First-principles data

Compound, Space group, System, expt., Theory, Result
CN₃Ti₄, "C2/m, no. 12", -, -, SevenNet-0 (machine-learned potential), ΔHf -1.61 eV per atom
H₆Na₂O₁₀SSe, "P1, no. 1", -, -, r²SCAN, bulk modulus 28 GPa
AlGa₂In₂P₅, "R3m, no. 160", -, -, PET-OMAD-S (machine-learned potential), lowest optical phonon frequency at Γ (imaginary shown as negative) 41.82 1/cm
bcc gold, -, "(1 1 1) face, 9.4 Å film", "Au (fcc, Fm-3m): work function = 5.6 eV ((111) face, photoyield)", rSCAN, workfunction 5.02 eV
α-cristobalite silicon(IV) oxide, "P4₁2₁2, no. 92", "(0 0 1) face, 8.6 Å film", SiO2 (amorphous): ionisation energy = 9.4 eV, HSEsol, ionisation energy 9.18 eV
tungsten mononitride, "P6₃mc, no. 186", "C_N center, 1 in 18", -, PBEsol, energy of substitution 1.65 eV
HfSSe, P3m1, "Sb substituting for S (site 3 of 3), 1 in 12", -, PET-OMat-S+D3(BJ) (machine-learned potential), energy of substitution 3.32 eV
S₄SeZn₅, "Imm2, no. 44", "(1 0 0) face, 5.7 Å film", -, r²SCAN, mean nearest-neighbour (NN) spacing 2.288 angstrom; slab thickness between the outermost nuclei 4.298 angstrom; minimum interatomic distance 2.252 angstrom